First-principles data

HSE predicts that HfMoZrTiO<sub>8</sub> (P2) has a magnetic moment per atom of 0.17 Bohr magnetons per atom.
LAK predicts that KEuHfNbO6 (F-43m) has a magnetic moment per atom of 0.70 Bohr magnetons per atom.
PW91 gives Co<sub>2</sub>AgCu<sub>2</sub> (R-3m) ((0001) plane strained biaxially by +2.4%, remaining dimensions unchanged) a magnetic moment per atom of 0.69 Bohr magnetons per atom.
GGA-PBEsol predicts that HfMoTiO<sub>6</sub> (P3m1) has a magnetic moment per atom of 0.22 Bohr magnetons per atom.
PBE+U predicts that Eu<sub>2</sub>IrZn<sub>3</sub> (P6<sub>3</sub>/mmc) has a magnetic moment per atom of 2.39 Bohr magnetons per atom.
r²SCAN predicts that Na<sub>2</sub>CoTi<sub>3</sub>O<sub>8</sub> (R3) has a magnetic moment per atom of 0.00 Bohr magnetons per atom.
HSE predicts that MnVO3 (R-3) has a magnetic moment per atom of 0.80 Bohr magnetons per atom.
PBE+U gives Gd3YFe4O12 (Pm) a magnetic moment per atom of 0.35 Bohr magnetons per atom.
GGA-PBE predicts that tetragonal SmB5P (No. 99) has a magnetic moment per atom of 0.84 Bohr magnetons per atom.
LDA gives a two-dimensional crystal of HfVS<sub>4</sub> (uniaxial strain of -1.6% in the sheet plane, transverse to the shortest primitive vector) a magnetic moment per atom of 0.13 Bohr magnetons per atom.
GGA-PBE gives LiFePO<sub>4</sub> (Pnma) (biaxially strained by -0.8% in the (100) plane) (remark: not the ground state) a magnetic moment per atom of 0.57 Bohr magnetons per atom. As measured, unstrained LiFePO4 (orthorhombic olivine, Pnma) has a saturation moment per atom of 0.6286 μB (single crystal, in a saturating field, 5 K, pulsed-field magnetization).
GGA-PBE gives FePtNi<sub>2</sub> (P-6m2) (uniaxially strained by +2.4% along [1-100], zero transverse strain) a magnetic moment per atom of 1.08 Bohr magnetons per atom.
r²SCAN+rVV10 predicts that Sb2IrCoO6 (P4mm) has a magnetic moment per atom of 0.37 Bohr magnetons per atom.
GGA-PBE predicts that Ta4Mn2B (Fd-3m) has a magnetic moment per atom of 0.11 Bohr magnetons per atom.
PBE+U gives CoBi2O4 (P42/mbc) a magnetic moment per atom of 0.00 Bohr magnetons per atom.
r²SCAN predicts that V<sub>2</sub>WMoS<sub>8</sub> (P-6m2) has a magnetic moment per atom of 0.16 Bohr magnetons per atom.
LDA+U gives MnNi<sub>3</sub>F<sub>8</sub> (P2/m) (biaxially strained by -0.8% in the (001) plane) a magnetic moment per atom of 0.25 Bohr magnetons per atom.
GGA-PBE gives Fe<sub>2</sub>CoNiB<sub>4</sub> (Pm) a magnetic moment per atom of 0.16 Bohr magnetons per atom.
PW91 predicts that L10 PdFe has a magnetic moment per atom of 1.65 Bohr magnetons per atom. In experiments on Fe0.5Pd0.5 (alloy, Fm-3m), the saturation moment per atom is 1.586 μB.
PBE+U predicts that V<sub>4</sub>TlO<sub>8</sub> (P1) has a magnetic moment per atom of 0.00 Bohr magnetons per atom.
vdW-DF2 gives IrRhCo2 (R-3m) (+2.25% shear strain between [0001] and [1-100]) a magnetic moment per atom of 1.18 Bohr magnetons per atom.
HSE gives cubic CoZrF6 (Fm-3m) a magnetic moment per atom of 0.38 Bohr magnetons per atom.
PBE+U predicts that Cs6TiVO7 (Pc) has a magnetic moment per atom of 0.07 Bohr magnetons per atom.
WC gives CoNiSi (F-43m) a magnetic moment per atom of 0.38 Bohr magnetons per atom.